DFT-PBEsol gives CaCl2 (space group Fm-3m, cubic) a Poisson's ratio (Hill average) of 0.346, a longitudinal speed of sound in a polycrystal of 5.013 km/s, a transverse speed of sound in a polycrystal of 2.430 km/s and an elastic Debye temperature of 280.8 K.

DFT-PBEsol gives BaSrTi2O6 (space group Fm-3m) a Poisson's ratio (Hill average) of 0.235, a longitudinal speed of sound in a polycrystal of 7.734 km/s, a transverse speed of sound in a polycrystal of 4.551 km/s and an elastic Debye temperature of 651.4 K.

DFT (LDA) predicts that cubic PbTiO3 has a Poisson's ratio (Hill average) of 0.281, a longitudinal speed of sound in a polycrystal of 6.352 km/s, a transverse speed of sound in a polycrystal of 3.506 km/s and an elastic Debye temperature of 511.4 K. In experiments on PbTiO3 (phase not stated), the Poisson's ratio is 0.2 (approximate, ceramic with PbTiO3 main phase). In experiments on PbTiO3 (P4mm), the Debye temperature is 337 K (polycrystal, calorimetric, specific heat).

DFT-r2SCAN gives IrO2 (space group Pa-3, cubic) a Poisson's ratio (Hill average) of 0.293, a longitudinal speed of sound in a polycrystal of 6.468 km/s, a transverse speed of sound in a polycrystal of 3.500 km/s and an elastic Debye temperature of 545.4 K.